## Ca4SiGeO8 (space group No. 22)
DFT-HSE06 results
calculated band gap: 5.62 eV

## MoNi6Al (space group No. 123)
rev-vdW-DF2 results
calculated band gap: 0.00 eV

## Hf2TaMo3 (space group P4mm)
PET-OMat-S (machine-learned potential) results
elastic constant C44: 39.39 GPa
Poisson's ratio (Hill average): 0.357
longitudinal speed of sound in a polycrystal: 4.332 km/s
transverse speed of sound in a polycrystal: 2.045 km/s
elastic Debye temperature: 261.8 K

## VNb2 (space group No. 139)
optB88-vdW results
lowest optical phonon at the zone centre (negative if imaginary): 166.7 cm⁻¹

## TaMoGa (space group No. 107)
PET-OMat-S (machine-learned potential) results
lowest optical phonon at the zone centre (negative if imaginary): 164.3 cm⁻¹

## MnFe3 (space group Pm-3m)
DFT-HSE06 results
density of states within about 0.2 eV of the Fermi level: 0.645 states/eV per atom
spin polarisation near the Fermi level: -66.62 %
largest spin moment on one atom: 3.911 μB

## GeO2 (space group Pa-3)
DFT-r2SCAN results
remark: without LO-TO splitting
top optical phonon: 716 cm-1
measured: GeO2 (rutile-type, P42/mnm): highest zone-centre phonon = 873 cm⁻¹ (300 K, micro-Raman spectroscopy)

## PNO2F6 (space group No. 65), P = 2 GPa
HISS results
calculated band gap: 6.64 eV